First-principles data

Within SevenNet-l3i5 (machine-learned potential), ZnSe (I4/m) is found to have a V/N of 28.2 Å³/atom. In the lab, ZnSe (F-43m) shows a volume of 22.55 Å³/atom (diffraction).
ordered Sc0.5Ga0.5N (P2/m) ((100) plane strained biaxially by -2.4%) was studied in r²SCAN, where its V/N equals 10.1 Å³/atom.
ordered CdSe0.6Te0.4 (Imm2) ((010) plane strained biaxially by -0.8%) was studied in r²SCAN, where its V/N equals 31.0 Å³/atom.
Within GGA-PBEsol, ZnPdLu2O6 (R-3) is found to have a V/N of 11.6 Å³/atom.